We ran PET-OMat-S (machine-learned potential) on Pb₂SnS₂Se (space group I4mm, tetragonal) and found that its V/N is 28 Å³/atom.
We ran EAM (force field) on Ta2W (space group Fmmm) and found that its V/N is 17 Å³/atom.
We ran DFT-PBEsol on In₆As₃SbP₂ (space group P31m, trigonal) and found that its V/N is 28 Å³/atom.
When the niobium carbide NbC (space group Immm, orthorhombic) is calculated with DFT-PBE, the V/N is 11 Å³/atom. Measurements on NbC (Fm-3m) find a volume of 11.16 Å³/atom (diffraction).
When the niobium phosphide NbP (space group I4₁md, tetragonal) is calculated with MACE-MPA-0 (machine-learned potential), the V/N is 16 Å³/atom.
When Ag₄AlGa₃O₄Se₄ (space group R3m, rhombohedral) is calculated with PBE+D3(BJ), the V/N is 17 Å³/atom.
When zinc-blende GeC is calculated with DFT-r2SCAN, the V/N is 12 Å³/atom.
We ran PET-OMat-S (machine-learned potential) on ordered InAs₀.₅P₀.₅ (space group Cm, monoclinic) and found that its V/N is 28 Å³/atom.